Simulation summary

PET-OMAD-S (machine-learned potential) predicts that hexagonal SnCuNb (space group No. 194) (remark: without LO-TO splitting) has a highest phonon wavenumber at q = 0 (without LO–TO splitting) of 216 cm^-1.
MS1 gives Pt2Zn2Si (space group P-3m1) an average DOS within approximately ±0.2 eV of the Fermi level of 0.297 states/eV per atom.
Stillinger-Weber (force field) predicts that tetragonal ordered ZnS0.4Se0.4Te0.2 (space group No. 119) (remark: without LO-TO splitting) has a highest phonon wavenumber at q = 0 (without LO–TO splitting) of 443 cm^-1.
MACE-MPA-0 (machine-learned potential) gives Hg2MnZnS2Se2 (space group P1) (+3% biaxial strain in the (001) plane, other dimensions held) a frequency of the highest optical mode at Γ in the computed cell of 241.7 cm^-1, a strain energy of 14.32 meV/atom and a mean in-plane stress σ∥ (positive = tensile) of 2.806 GPa.
EAM (force field) gives orthorhombic AgNiTi4 (space group No. 65) (remark: doubtful: it relaxed to a cell whose proportions differ from the given one's by over 8%) a Voigt–Reuss–Hill shear modulus of 35.02 GPa, an E_Hill of 94.70 GPa, a ν_VRH of 0.352, a vL (polycrystal) of 5.101 km/s, a vt (polycrystal) of 2.436 km/s and a Debye temperature ΘD from the average sound velocity of 318.5 K.
HSE06 hybrid DFT predicts that trigonal ordered ZrS1.5Te0.5 (space group No. 156) has a calculated band gap of 0.00 eV.
r2SCAN meta-GGA gives tetragonal Ca5OSe4 (space group No. 119) a calculated band gap of 3.22 eV.
r2SCAN meta-GGA gives hexagonal ZnPtSr (space group No. 187) a ρ(300 K) of 11.2 μΩ·cm.
optB88-vdW+SOC gives monoclinic VTaHf2S4Se4 (space group No. 12) (remark: doubtful: it includes the strain energy of another functional's geometry) a ΔE_mix vs. P2/m HfTaS2Se2 and P2/m HfVS2Se2 of -12.31 meV/atom.
DFT (PBEsol) predicts that monoclinic ordered Al0.25In0.75P0.75Sb0.25 (space group No. 6) (+2.4% uniaxial strain along [100]) has an average volume per atom of 26.2 Å³ per atom.
HSEsol gives tetragonal ordered LiIn0.5Ga0.5Te2 (space group No. 82) (at 8 GPa) an average volume per atom of 25.5 Å³ per atom.
HLE16 gives tetragonal ordered Sc0.5Ga0.25Al0.25N (space group No. 123) (+1.2% biaxial strain in the (001) plane) a calculated direct band gap of 1.053 eV.
r2SCAN meta-GGA gives monoclinic ordered Cd2Sn0.5Si0.5O4 (space group No. 10) (remark: doubtful: the cell and its end members may not have kept one structure) a ΔE_mix vs. Pbam Cd2SnO4 and Pbam Cd2SiO4 of 23.92 meV/atom.
PET-OMat-S (machine-learned potential) gives orthorhombic CuCdSb2 (space group No. 38) a compression modulus of 41 GPa.
r2SCAN meta-GGA predicts that tetragonal Rh2LaB2O (space group No. 139) (+1.5% shear strain between [110] and [001]) (remark: without LO-TO splitting) has a highest phonon wavenumber at q = 0 (without LO–TO splitting) of 605 cm^-1.
DFT (PBEsol) predicts that orthorhombic PbO2 (space group No. 58) has an average volume per atom of 14.2 Å³ per atom. In experiments on PbO2 (P42/mnm), the volume is 13.88 Å³/atom (diffraction).